Computed values

Calculations on Ca2PCl (P3m1) with WC (remark: doubtful) yield a harmonic average of the effective mass of holes over crystal directions of 1.186 mₑ.

With DFT-LDA, we obtain for MnSe (Fm-3m) (remark: without LO-TO splitting) a highest phonon wavenumber at q = 0 (without LO–TO splitting) of 203 cm-1.

With DFT (r2SCAN), we obtain for Si2GeSn (R3m) (+0.8% uniaxial strain along [1-100]) a cell parameter a of 4.111 Å, a c-axis lattice parameter of 20.06 Å, a theoretical density of 4.220 g/cm^3, an average distance from each atom to its closest neighbor of 2.457 Å, a minimum distance from Si to its nearest neighbors of 2.403 Å and a longest Si–X distance (X = first-shell neighbor) of 2.601 Å.

Calculations on Ta3WC4 (C2/c) with PET-MAD-S 1.6 (machine-learned potential) yield a volume per atom of 11 Å^3/atom.

With DFT (r2SCAN), we obtain for Hf2TiVN4 (P4mm) (-3.6% uniaxial strain along [100], other dimensions held) an average distance from each atom to its closest neighbor of 2.068 Å, a minimum distance from Ti to its nearest neighbors of 1.980 Å and a longest Ti–X distance (X = first-shell neighbor) of 2.353 Å.

With DFT (PBEsol), we obtain for a 2D form of Bi2Te2Se (+0.8% biaxial strain in its plane) an energy relative to the unstrained structure of 0.909 meV per atom and a mean in-plane 2D stress (positive = tensile) of 0.601 N/m.

With DFT (PBEsol), we obtain for ScAlN2 (R3m) (-0.75% biaxial strain in the (10-10) plane) a lowest optical-branch frequency at the BZ center (negative for an imaginary mode) of 158.1 cm-1, an average electronic part of the relative permittivity of 6.003 and an isotropically averaged refractive index n(λ → ∞) of 2.450.

Calculations on Hf3SiNb2N6 (P-3m1) (+1% uniaxial strain along [11-20]) with PET-OMat-S (machine-learned potential) yield a volume per atom of 11 Å^3/atom.

With LAK, we obtain for TaNbN2 (Pmm2) (remark: doubtful: it includes the strain energy of another functional's geometry) a formation energy of -1.3 eV/atom.

With DFT (PBEsol), we obtain for Na4AgAlSn2 (C2/m) (+2% uniaxial strain along [001]) (remark: doubtful) a density of states within about 0.2 eV of the Fermi energy of 0.157 states/eV per atom.

With PW91, we obtain for zinc-blende GaSb an isotropic shear modulus μ (Hill approximation) of 28.99 GPa, an aggregate Young's modulus Y (VRH) of 71.87 GPa, an elastic tensor component C11 of 73.79 GPa, an elastic tensor component C12 of 32.11 GPa, an elastic tensor component C44 of 36.16 GPa and a Poisson's ratio ν_H in the Hill approximation of 0.240. As measured, it has a shear modulus of 35.4 GPa (zincblende, isotropic polycrystal average), a Young's modulus of 85 GPa (polycrystal, 298 K), a C11 of 88.34 GPa (single crystal, 300 K), a C12 of 40.4 GPa (cubic, 298 K), a C44 of 43.3 GPa (zincblende, single crystal) and a Poisson's ratio of 0.31 (zincblende).

Calculations on CoNiCu (Imm2) (+3% biaxial strain in the (100) plane, other dimensions held) with SevenNet-l3i5 (machine-learned potential) yield an energy relative to the unstrained structure of 29.52 meV per atom and a mean in-plane stress σ_∥ (positive = tensile) of 13.15 GPa.

Calculations on Ti4AlGeC2 (P-6m2) with DFT (PBEsol) yield a volume per atom of 13 Å^3/atom.

Calculations on β-Sn (I41/amd) (-3% biaxial strain in the (001) plane) with CHGNet 0.3.0 (machine-learned potential) yield a volume per atom of 30 Å^3/atom. Measurements on unstrained Sn (I41/amd) find a volume of 27.06 Å³/atom (298 K, diffraction).

With DFT (PBEsol), we obtain for SnSi4C5 (P3m1) (+3% uniaxial strain along [11-20]) a lowest optical-branch frequency at the BZ center (negative for an imaginary mode) of 98.24 cm-1, an average electronic part of the relative permittivity of 7.750 and an isotropically averaged refractive index n(λ → ∞) of 2.784.

Calculations on KYHf2O6 (P4/mmm) with DFT (PBEsol) (remark: doubtful) yield a harmonic average of the effective mass of holes over crystal directions of 1.248 mₑ.

With PBE0@PBE, we obtain for Y2InGaO6 (P-6m2) (+2% biaxial strain in the (0001) plane, other dimensions held) a computed min. direct gap of 4.757 eV.

With PET-OMat-S (machine-learned potential), we obtain for NaLaHf2O6 (Fm-3m) a volume per atom of 14 Å^3/atom.

Calculations on Hf2PtS4Se2 (P-3m1) with rev-vdW-DF2 yield a theoretical density of 7.117 g/cm^3, an average distance from each atom to its closest neighbor of 2.524 Å, a cell parameter a of 3.634 Å, a c-axis lattice parameter of 17.10 Å and an avg. NN distance at the Hf site (6 neighbors) of 2.601 Å.

Calculations on wurtzite CdSe (P63mc) with DFT (PBEsol) yield a harmonic average of the effective mass of holes over crystal directions of 0.165 mₑ, an isotropic shear modulus μ (Hill approximation) of 14.81 GPa, an aggregate Young's modulus Y (VRH) of 40.60 GPa, an elastic tensor component C11 of 73.00 GPa and an elastic tensor component C12 of 44.56 GPa. Experiment gives it a hole mass of 0.6 m_e, a shear modulus of 15.29 GPa (polycrystal, 295 K, from pulse-echo speeds of sound), a Young's modulus of 42 GPa, a C11 of 74.6 GPa and a C12 of 45.2 GPa (hexagonal, single crystal, constant electric field).

Calculations on Ga4Sb3Bi (P-4m2) with PBE0 (remark: doubtful: the k-mesh, or the interpolation on it, may be too coarse) yield a computed bandgap of 0.9 eV.

Calculations on Pb2TiZrO6 (P4/mmm) with SevenNet-l3i5 (machine-learned potential) yield a bulk modulus K of 163 GPa. Experimentally, PbZr0.5Ti0.5O3 (alloy) has a bulk modulus of 76 GPa (ceramic, sample possibly porous).

With DFT (PBE), we obtain for LaMgGe (I41md) a density of states within about 0.2 eV of the Fermi energy of 0.784 states/eV per atom.

With HSE06+D3(BJ), we obtain for GeSiN2O (Cc) (Cc order with 71% unlike pairs) (remark: doubtful: it includes the strain energy of another functional's geometry) a total energy with respect to the P21-ordered phase of -1.825 meV per atom.